tetragonal Ta3Cu (space group #123) / r²SCAN+rVV10 / atomic volume 16.3 A^3/atom
trigonal LiTlS (space group #156) / MS1 / atomic volume 24.4 A^3/atom
tetragonal Sc2Zr2FeRuCo2 (space group #107), +2.4% biaxial strain in the (001) plane / DFT-PBEsol / atomic volume 15.9 A^3/atom
GaAl2As2Sb (space group I-4m2), +0.75% uniaxial strain along [100] / DFT-r2SCAN / atomic volume 25.1 A^3/atom
hexagonal TiTe2 (space group #186) / r²SCAN+D3(BJ) / atomic volume 27.5 A^3/atom [observed: TiTe2 (P-3m1): volume 26.76 Å³/atom (diffraction)]
Zr3PtS4Se4 (space group P3m1) / r²SCAN+D3(BJ) / atomic volume 23.2 A^3/atom
1T-HfS2 (space group P-3m1), +1.5% uniaxial strain along [11-20] / r²SCAN+rVV10 / atomic volume 22.4 A^3/atom
trigonal NaInS2 (space group #164) / DFT-r2SCAN / atomic volume 21.1 A^3/atom [observed: NaInS2 (R-3m): volume 20.76 Å³/atom (diffraction)]